Calculated properties

## CaY2H4 (P-3m1)
r2SCAN results
calculated density: 3.34 g/cm^3
E_hull (compound itself excluded from the hull): 111 meV atom⁻¹
cohesive energy: 3.38 eV atom⁻¹
Fermi-level density of states: 0.30 per eV per atom

## Rb2(N3)I (P4/mbm)
rev-vdW-DF2 results
atomic volume: 25.9 Å³ per atom

## K2CuAuCl6 (P2_1)
r2SCAN+rVV10 results
calculated density: 3.72 g/cm^3
E_hull (compound itself excluded from the hull): 36 meV atom⁻¹
cohesive energy: 3.06 eV atom⁻¹

## PrTaO4 (P2/c)
r2SCAN results
atomic volume: 13.5 Å³ per atom

## P2NH3S2 (P1)
r2SCAN+D4 results
calculated density: 1.78 g/cm^3
E_hull (compound itself excluded from the hull): 62 meV atom⁻¹

## Ba2H3PO3(HPO3)2 (P1)
HSE06 results
calculated bandgap: 7.55 eV

## Li6Zr2O7 (C2/c)
r2SCAN results
calculated Eg (direct): 4.67 eV

## Mn2CrTaO6 (R3)
PBE+U results
calculated density: 6.24 g/cm^3

## VMo3 (Fm-3m)
r2SCAN results
magnetic moment: 0.00 μ_B/atom

## Nb3S7 (P-3)
r2SCAN results
calculated density: 3.79 g/cm^3
E_hull (compound itself excluded from the hull): 73 meV atom⁻¹
cohesive energy: 5.03 eV atom⁻¹
Fermi-level density of states: 0.13 per eV per atom

## NaTh2O3F3 (P3)
r2SCAN results
calculated density: 8.03 g/cm^3
E_hull (compound itself excluded from the hull): 147 meV atom⁻¹
cohesive energy: 6.53 eV atom⁻¹

## CaZrGeO5 (P-1)
PBE results
magnetic moment: 0.00 μ_B/atom

## layered LiCoO2
evGW0 from r2SCAN results
Eg^dir (evGW₀): 3.45 eV

## VBO4 (I41/amd)
PBE results
shear modulus: 161.9 GPa
Young modulus: 399 GPa

## rutile TiO2 (P42/mnm)
PBE results
atomic volume: 10.7 Å³ per atom
observed: volume 10.38 Å³/atom (diffraction)

## GdPdPt (Pnma)
r2SCAN results
calculated density: 12.74 g/cm^3
E_hull (compound itself excluded from the hull): 88 meV atom⁻¹
cohesive energy: 5.57 eV atom⁻¹
Fermi-level density of states: 0.36 per eV per atom

## Si3B18As8S (P321)
r2SCAN+rVV10 results
atomic volume: 13.7 Å³ per atom

## Na5Pu3O12 (R-3), element: Na
PET-OMat, harmonic (on a structure that the potential relaxed and DFT didn't) results
lowest zone-center optical phonon frequency (MLIP, imaginary shown as negative): -30 cm-1
ω_max(Γ) (MLIP, no LO-TO splitting): 751 cm-1
lowest phonon frequency at cell-doubling wavevectors from a machine-learning potential (negative if imaginary): -42 cm-1
imaginary soft-mode frequency from an ML potential (most negative value, 0 if none): -42 cm-1
upper limit of the phonon spectrum predicted by an ML potential: 808 cm-1

## KIn(CN2)2 (C2/c)
HSE06 results
calculated bandgap: 3.76 eV

## ZnHfN2 (P6_3mc)
r2SCAN results
calculated density: 9.36 g/cm^3
E_hull (compound itself excluded from the hull): -66 meV atom⁻¹
cohesive energy: 5.52 eV atom⁻¹

## Pb(OH)I (Pnma)
PBE results
magnetic moment: 0.00 μ_B/atom

## monoclinic LiMnO2 (C2/m)
r2SCAN+U results
highest magnetic moment on any atom: 3.30 Bohr magnetons
saturation magnetic polarisation Js: 0.00 T
energy advantage of parallel spin alignment over the best alternative arrangement: -58 meV per magnetic atom
observed: LiMnO2 (Pmmn): ordered moment 3.69 μB (for Mn, 11 K, neutron powder diffraction)

## MnFeO2 (Pnma)
r2SCAN+U results
formation energy: -1.67 eV atom⁻¹

## SrPtIn2 (Cmcm)
r2SCAN results
calculated density: 8.66 g/cm^3
E_hull (compound itself excluded from the hull): -33 meV atom⁻¹
cohesive energy: 3.86 eV atom⁻¹
Fermi-level density of states: 0.39 per eV per atom